KCd₂Hg₂As₃ [#166] was studied in MACE-MPA-0 (machine-learned potential) (remark: without LO-TO splitting), where its top zone-centre optical mode equals 152 cm⁻¹.
Hf2Zr3N4 [P-3m1] (at 12 GPa) was studied in MACE-MPA-0 (machine-learned potential), where its cell volume per atom equals 13 Å3/atom.
Within vdW-DF-C09, mercury tetraborate [#63] is found to have a hole eff. mass (directional harmonic avg.) of 1.701 m_0.
Fe₂NiAlC [#123] was studied in DFT (LDA), where its net spin moment equals 0.3 μ_B/atom.
Ti₅Cr [#65] was studied in DFT (r2SCAN), where its electronic density of states near the Fermi level (within about 0.2 eV) equals 1.118 states/eV per atom.
MgCd₄STe₄ [#119] was studied in DFT (PBEsol) (remark: doubtful), where its average electronic part of the relative permittivity equals 7.828 and its long-wavelength refractive index n_∞ averaged over polarisation directions equals 2.798.
Ni₂AgCu₂In [#156] was studied in WC, where its electronic density of states near the Fermi level (within about 0.2 eV) equals 0.492 states/eV per atom.
Ag₂PbSiO₄ [#82] (pressure: 4 GPa) was studied in hybrid DFT (HSE06), where its calculated smallest direct gap equals 2.679 eV.
Within DFT (LDA), GaBPAs [#160] ((0001) biaxial strain, ε = +2.4%) (remark: without LO-TO splitting) is found to have a top zone-centre optical mode of 720 cm⁻¹.
Within DFT (PBEsol), HfTiV2N4 [Pmm2] (-0.8% uniaxial strain along [001]) is found to have an electronic density of states near the Fermi level (within about 0.2 eV) of 0.606 states/eV per atom, an E(ε) − E(0) of 0.836 meV atom⁻¹ and a uniaxial normal stress (compression negative) of -3.317 GPa.
Within DFT (PBEsol), Co₂CrGaO₆ [#146] ((0001) biaxial strain, ε = -0.8%) is found to have a cell volume per atom of 9 Å3/atom.
Within MACE-MPA-0+D3(BJ) (machine-learned potential), Cd₂Al₂Te₅ [#164] is found to have a shear modulus (VRH average) of 9.16 GPa, a Young's modulus E in the Hill approximation of 24.98 GPa, a stiffness matrix element C11 of 52.69 GPa, a stiffness matrix element C12 of 31.01 GPa, a stiffness matrix element C13 of 16.03 GPa and a stiffness matrix element C33 of 48.02 GPa.
Ca₅PdCd₄ [#123] was studied in DFT (r2SCAN) (remark: doubtful: the k-mesh, or the interpolation on it, may be too coarse), where its electronic density of states near the Fermi level (within about 0.2 eV) equals 0.645 states/eV per atom.
SrCaPtCuAl₄ [#1] was studied in r2SCAN+SOC (remark: doubtful: it includes the strain energy of another functional's geometry), where its E_form equals -0.6 eV atom⁻¹.
C5FeO5 [C2/c] (at 1.5 GPa) was studied in r2SCAN+D3(BJ), where its lowest ω_opt(Γ) (< 0 if imaginary) equals 45.01 cm⁻¹.
Sc₃GeN₂ [#194] (pressure: 6 GPa) was studied in MS0, where its R at 589 nm equals 50.49 %, its refractive index at 589 nm equals 2.241, its extinction coefficient at 589 nm equals 2.757, its refractive index at 193 nm equals 1.998 and its extinction coefficient at 193 nm equals 1.802.
Hf2CrMn [Fm-3m] was studied in DFT (PBEsol), where its net spin moment equals 0.6 μ_B/atom.
Mg₂CdZnO₄ [#6] was studied in MACE-MPA-0+D3(BJ) (machine-learned potential) (remark: without LO-TO splitting), where its top zone-centre optical mode equals 572 cm⁻¹.
Au3Cu [I4/mmm] was studied in DFT (r2SCAN), where its electronic density of states near the Fermi level (within about 0.2 eV) equals 0.262 states/eV per atom, its mean Fermi speed equals 11.98 10⁵ m/s, its shear modulus (VRH average) equals 17.16 GPa, its Young's modulus E in the Hill approximation equals 49.67 GPa, its stiffness matrix element C11 equals 164.5 GPa and its stiffness matrix element C12 equals 160.5 GPa.
Within hybrid DFT (HSE06), K2TeBr4I2 [C2/m] (-2% biaxial strain in the (010) plane) is found to have a unit-cell edge length a of 13.40 angstrom, a length of lattice vector b of 7.917 angstrom, a lattice parameter c of 7.872 angstrom, a volumetric mass density of 3.737 g/cm^3, a mean nearest-neighbour distance of 2.915 angstrom and a shortest Te–neighbor distance in the first coordination shell of 2.707 angstrom.
CsAuO [I4/mmm] was studied in DFT (r2SCAN), where its shear modulus (VRH average) equals 10.34 GPa, its Young's modulus E in the Hill approximation equals 27.48 GPa, its stiffness matrix element C11 equals 46.70 GPa, its stiffness matrix element C12 equals 19.22 GPa and its stiffness matrix element C13 equals 14.98 GPa.
Within DFT (LDA), Cd₂SiGeO₆ [#148] (R3̄-ordered, unlike-pair fraction 100%) (remark: doubtful: it includes the strain energy of another functional's geometry) is found to have a relative energy E_rel (reference: R3 ordering) of 0.986 meV atom⁻¹.
Within hybrid DFT (HSE06), TiRu₃ [#221] is found to have an E_form of -0.2 eV atom⁻¹.
AlSn [#187] (at the lattice parameters of InSn) was studied in hybrid DFT (HSE06), where its calculated electronic band gap equals 0.0 eV.
Experimentally, unstrained La2O3 (P-3m1) has a band gap of 5.4 eV (single crystal, optical absorption edge). lanthanum sesquioxide [#62] ((100) biaxial strain, ε = -0.5%) was studied in PBE0, where its calculated electronic band gap equals 4.5 eV.
Within DFT (PBEsol), Ba₃Fe₂GeO₉ [#164] is found to have an E_form of -2.1 eV atom⁻¹.
Within r2SCAN+rVV10, TiTaFeCo [#216] is found to have a cell volume per atom of 14 Å3/atom.
Within DFT (PBEsol), Rh₂CoPtAl₄ [#166] is found to have a stiffness matrix element C12 of 152.7 GPa, a stiffness matrix element C13 of 126.1 GPa, a stiffness matrix element C33 of 353.5 GPa, a stiffness matrix element C44 of 48.90 GPa, a Hill-averaged Poisson ratio of 0.371 and a longitudinal sound velocity v_l (polycrystalline) of 5.533 km s⁻¹.
Ba₂SrLu₄O₉ [#155] (pressure: 15 GPa) was studied in DFT (PBEsol), where its hole eff. mass (directional harmonic avg.) equals 1.010 m_0.
As measured, AgGaS2 (I-42d) has a = 5.75 Å (chalcopyrite, 300 K) and a density of 4.72 g/cm³ (chalcopyrite, X-ray). Within hybrid DFT (HSE06), chalcopyrite AgGaS2 [I-42d] is found to have a unit-cell edge length a of 5.764 angstrom, a lattice parameter c of 10.45 angstrom, a volumetric mass density of 4.622 g/cm^3, a mean nearest-neighbour distance of 2.359 angstrom, a shortest Ag–neighbor distance in the first coordination shell of 2.568 angstrom and a distance from silver to the furthest atom in its first coordination sphere of 2.568 angstrom.
Ta₄Ru₂CoCu [#38] was studied in PET-OMat-S (machine-learned potential) (remark: without LO-TO splitting), where its top zone-centre optical mode equals 194 cm⁻¹.
YWO₄ [#88] (pressure: 3 GPa) was studied in DFT (PBEsol), where its electronic density of states near the Fermi level (within about 0.4 eV) equals 0.616 states/eV per atom.